Calculations on Al4 B12 Ti1 V1 (space group P6mm, No. 183) with r²SCAN yield a heat of formation of -0.34 eV/atom.
Calculations on Mo1 O3 (space group P212121, No. 19) with HSE06 yield a heat of formation of -1.79 eV/atom. In experiments on Mo1 O3 (Pnma), the formation enthalpy is -745.3 kJ/mol, or -1.931 eV/atom (298 K, Kubaschewski thermochemical tables).
With r²SCAN, we obtain for Zr8Al4C11 (space group R-3m) a heat of formation of -0.77 eV/atom.
With r²SCAN, we obtain for ZnGeTeO6 (space group P312) a heat of formation of -1.43 eV/atom.
With r²SCAN, we obtain for Al1 Mg2 Si2 (space group P-3m1, No. 164) a heat of formation of 0.19 eV/atom.
Calculations on Ca2 Cu1 O6 Te1 (space group P-1, No. 2) with r2SCAN+U yield a heat of formation of -2.13 eV/atom.
Calculations on LaCd2 (space group P6/mmm) with r²SCAN yield a heat of formation of -0.42 eV/atom.
Calculations on S1 Sc1 (space group P-6m2, No. 187) with r²SCAN yield a heat of formation of -2.07 eV/atom. Experimentally, S1 Sc1 (Fm-3m) has a formation enthalpy of -413 kJ/mol (powder, 298 K, mass-loss Knudsen effusion).
With HSE06, we obtain for Ge4 Mo1 N14 Th4 Ti1 (space group Cm, No. 8) a heat of formation of -0.96 eV/atom.
Calculations on As1 K1 Li1 Na1 (space group R3m, No. 160) with PBEsol yield a heat of formation of -0.43 eV/atom.
With PBEsol, we obtain for Ni1 Sc1 Sn1 Zn1 (space group F-43m, No. 216) a heat of formation of -0.40 eV/atom.
With r²SCAN, we obtain for Ga1 O9 V3 (space group C2/c, No. 15) a heat of formation of -2.40 eV/atom.
With r²SCAN, we obtain for Be1 Si1 Ta1 (space group P63/mmc, No. 194) a heat of formation of -0.29 eV/atom.
With r²SCAN, we obtain for B2 Ca1 O4 (space group P63, No. 173) (spin polarization neglected) a heat of formation of -2.90 eV/atom. In experiments on B2 Ca1 O4 (Pbcn), the formation enthalpy is -2027.1 kJ/mol (298 K).
With r2SCAN+rVV10, we obtain for MgGa2WO4Se2 (space group P3m1) a heat of formation of -1.77 eV/atom.
Calculations on As4 Ga2 Ge1 Zn1 (space group I-42m, No. 121) with r²SCAN yield a heat of formation of -0.34 eV/atom.
Calculations on Ga3 Nb1 Rh1 Ru3 (space group R-3m, No. 166) with PBEsol yield a heat of formation of -0.47 eV/atom.
With r²SCAN, we obtain for C1 N1 Y3 (space group Imm2, No. 44) a heat of formation of -0.97 eV/atom.
With r²SCAN, we obtain for VCoAs (space group F-43m) a heat of formation of -0.38 eV/atom.
With r2SCAN+rVV10, we obtain for Mg6 Se7 (space group P-3m1, No. 164) a heat of formation of -1.32 eV/atom.
Calculations on B2 Nb3 Ti2 (space group Pmmn, No. 59) with r²SCAN yield a heat of formation of -0.47 eV/atom.
With r2SCAN+U, we obtain for Ba3 Ni1 O4 (space group P42/mmc, No. 131) a heat of formation of -2.40 eV/atom.
With r2SCAN+U, we obtain for Co4 Cu13 Mg3 O26 Pt3 Rh3 (space group R3, No. 146) a heat of formation of -1.12 eV/atom.
Calculations on Bi1 Ga1 O3 (space group Cmc21, No. 36) with r²SCAN yield a heat of formation of -1.67 eV/atom.
Calculations on Bi1 Sn2 Te3 (space group Cmcm, No. 63) with vdW-DF-cx yield a heat of formation of -0.19 eV/atom.
Calculations on I1 Nb1 O2 (space group Cm, No. 8) with r2SCAN+rVV10 yield a heat of formation of -2.02 eV/atom.
With r²SCAN, we obtain for Ag1 Lu1 Mg1 Te3 (space group R3m, No. 160) a heat of formation of -0.97 eV/atom.
Calculations on Mn3 Re2 Si1 (space group P63/mmc, No. 194) with r²SCAN yield a heat of formation of -0.15 eV/atom.
Calculations on As4 Ga1 La1 Th4 (space group I4/m, No. 87) with r2SCAN+rVV10 yield a heat of formation of -1.42 eV/atom.
With r²SCAN, we obtain for La1 Ni2 P2 (space group I4/mmm, No. 139) a heat of formation of -1.05 eV/atom.
Calculations on Cd1 Ga2 P4 Sn1 (space group I-4, No. 82) with HSE06+D3 yield a heat of formation of -0.30 eV/atom.
With r²SCAN, we obtain for Gd9 Nb1 O28 Ti6 (space group Pm, No. 6) a heat of formation of -3.57 eV/atom.